γ-H4NBr, 2D form, 1 layer
functional: r2SCAN
electron affinity: 1.89 eV

CsRbTe3 (Cmc21)
functional: AM05
remark: doubtful: it includes the strain energy of another functional's geometry
formation energy: -0.82 eV/atom

Al2B2PSbAs2 (#1)
functional: PET-MAD-S 1.6 (machine-learned potential)
bulk modulus: 81 GPa

KUF6 (R-3), (11-20) surface, 11.5 Å film
functional: LDA+U
remark: doubtful: it includes the strain energy of another functional's geometry
surface energy: 0.14 J/m2

ZrTa2NbN4 (zirconium tantalum niobium nitride) (#99), (1 1 0) slab, 11.0 Å film
functional: r2SCAN
surface energy: 1.33 J/m2

BaI2O6 (#15)
functional: HLE16
computed smallest direct gap: 4.101 eV

ordered TiIn0.8Ga0.2 (1 1 0) (#123), 6.2 Å film
functional: r²SCAN+D3(BJ)-ATM
surface energy: 1.63 J/m2

InAsF6 (11-20) (#148), 15.2 Å film
functional: LDA
remark: doubtful: it includes the strain energy of another functional's geometry
surface energy: 0.13 J/m2

OsOF3 (Cmcm)
functional: HSE06+D3(BJ)
computed band gap: 0.00 eV

Sc2NiAl4Si2 (scandium nickel aluminum silicide) (#139), (0 0 1) slab, 9.3 Å film
functional: HSE06
density of states within about 0.2 eV of the Fermi level: 0.504 states/eV per atom

Ca2HgBr6 (calcium mercury bromide) (#12), 2D form, 4 layers
functional: TASK
ionization energy: 7.65 eV

Tl3CO3F (#176), substitutional Hg impurity at the Tl site (HgTl), 1 in 12
functional: HSE06
remark: doubtful
net spin moment of the cell: 0.000 μB
largest spin moment on one atom: 0.000 μB

Ti2Cr2C3 (R-3m)
functional: MACE-MPA-0 (machine-learned potential)
lowest optical phonon at the zone centre (negative if imaginary): 91.30 cm⁻¹

2H-tantalum disulfide, 2D form, 1 layer
functional: rev-vdW-DF2
cleavage energy: 0.37 J/m2

BaSrMgAs2 (barium strontium magnesium arsenide) (#36), (1 0 0) slab, 9.0 Å film
functional: HISS+SOC
computed smallest direct gap: 1.248 eV

orthorhombic perovskite yttrium indium oxide (0 0 1), 8.2 Å film
functional: r2SCAN
surface energy: 1.45 J/m2

MgCd6ZnSe8 (magnesium cadmium zinc selenide) (#119), neutral missing Cd atom (VCd), 32-atom cell, from the pure elements
functional: HSE06
remark: doubtful: it includes the strain energy of another functional's geometry
formation energy: 4.35 eV

PbMn2I6 (lead manganese iodide) (#12), neutral Pb antisite on the I site (PbI) (next to 1 Mn and 2 Pb), 36-atom cell
functional: LDA
remark: doubtful
net spin moment of the cell: 39 μB
largest spin moment on one atom: 4.751 μB

antifluorite potassium hexabromoiridate(IV)
functional: MACE-MPA-0 (machine-learned potential)
formation energy: -1.09 eV/atom

BiAsS3 (0 1 0) (#62), 5.7 Å film
functional: HSE06
electron affinity: 4.26 eV

Hf2Zr2S5O (#8)
functional: PBEsol
density of states within about 0.4 eV of the Fermi level: 0.381 states/eV per atom

CaAgGa4 (C2/m), (110) surface, 15.3 Å film
functional: PBEsol
density of states within about 0.2 eV of the Fermi level: 0.370 states/eV per atom

ordered MoS1.5Se0.5 (#187), neutral missing S atom (VS) (site 3 of 3), 36-atom cell
functional: RS-DDH
computed widest gap near the Fermi level: 0.516 eV
computed gap between filled and empty levels: 0.516 eV
experiment: MoS1.5Se0.5 (alloy, P63/mmc): optical gap = 1.79 eV (1 layer, photoluminescence)

H8N2ClF (F-43m)
functional: MS2
mean electron effective mass: 0.45 m_e

SrPbTeO6 (#149), neutral O interstitial (O_i), 27-atom cell, from the pure elements
functional: MACE-MPA-0 (machine-learned potential)
formation energy: 1.07 eV

NaAcPo2 (11-20) (#166), 12.0 Å film
functional: PBEsol
ionization energy: 4.10 eV

chalcopyrite CdSnSb2 (1 1 0), 13.8 Å film
functional: SCAN+rVV10
remark: doubtful: it includes the strain energy of another functional's geometry
surface energy: 0.55 J/m2

PdAuIn4 (P4/mmm), (101) surface, 11.1 Å film
functional: HSE06
density of states within about 0.2 eV of the Fermi level: 0.405 states/eV per atom

CsTiSeS2 (1 0 0) (#2), 10.8 Å film
functional: HSE06
computed band gap: 1.95 eV

VCoNi3Si7 (vanadium cobalt nickel silicide) (#38), substitutional As impurity at the Si site (As_Si) (site 3 of 5), 1 in 14
functional: r2SCAN
lattice constant a: 3.817 Å
lattice constant b: 7.663 Å
lattice constant c: 10.78 Å
mean distance from the doped site to its 4 nearest neighbours: 2.355 Å
change in volume per atom: 1.613 %

Ca3Ag2Zn2P4 (calcium silver zinc phosphide) (#164), neutral missing Zn atom (VZn), 33-atom cell
functional: LDA
density of states within about 0.4 eV of the Fermi level: 0.262 states/eV per atom

tetragonal zircon bismuth vanadate (#141), substitutional Cr impurity at the vanadium site (Cr_V), 1 in 6
functional: optB88-vdW
net spin moment of the cell: 1 μB
largest spin moment on one atom: 0.779 μB